TaSe2 (P63/mmc): theory against experiment

Density
- calculated, r2SCAN: 7.312 g/cm³
- calculated, PBE: 7.53 g/cm³
- calculated, vdW-DF-cx: 8.84 g/cm³
- calculated, PBE+D3(BJ): 8.736 g/cm³
- measured: 8.66 g/cm³ (2H)
- measured: 8.669 g/cm³ (2H)

Band gap
- calculated, vdW-DF-cx: 0.00 eV
- calculated, PBE: 0.00 eV
- calculated, r²SCAN+D3(BJ)-ATM+SOC: 0.00 eV
- calculated, vdW-DF-C09: 0.00 eV
- calculated, rev-vdW-DF2: 0.00 eV
- calculated, LDA: 0.00 eV
- calculated, HSE06: 0.00 eV
- calculated, PBEsol: 0.00 eV
- calculated, optB88-vdW: 0.00 eV
- calculated, r2SCAN: 0.00 eV
- calculated, optB86b-vdW: 0.00 eV
- calculated, WC: 0.00 eV
- calculated, r²SCAN+rVV10: 0.00 eV
- calculated, r²SCAN+SOC: 0.00 eV
- measured: 0 eV (a metal, no gap)

Volume
- calculated, vdW-DF-C09: 21.84 Å³/atom
- calculated, PBEsol: 23.88 Å³/atom
- calculated, SCAN+rVV10: 24.09 Å³/atom
- calculated, LDA: 20.87 Å³/atom
- calculated, HSE06: 26.32 Å³/atom
- calculated, PET-OMAD-S (machine-learned potential): 24.43 Å³/atom
- calculated, r²SCAN+D3(BJ): 22.26 Å³/atom
- calculated, r²SCAN+rVV10: 22.39 Å³/atom
- calculated, optB88-vdW: 23.02 Å³/atom
- calculated, PBE: 24.9 Å³/atom
- calculated, rev-vdW-DF2: 22.54 Å³/atom
- calculated, r2SCAN: 25.65 Å³/atom
- calculated, r²SCAN+SOC: 25.65 Å³/atom
- calculated, PBE+D3(BJ): 21.47 Å³/atom
- measured: 21.58 Å³/atom (diffraction)